[HSE06+D3] monoclinic GaAl₂N₃ [Cm]: calculated band-gap energy = 4.91 eV; vs experiment: GaAl2N3 (alloy, P63mc): band gap = 4.87 eV (film, optical transmittance and reflectance)
[r²SCAN+rVV10] tetragonal SrLa₂Se₄ [I4̄2d]: calculated band-gap energy = 2.25 eV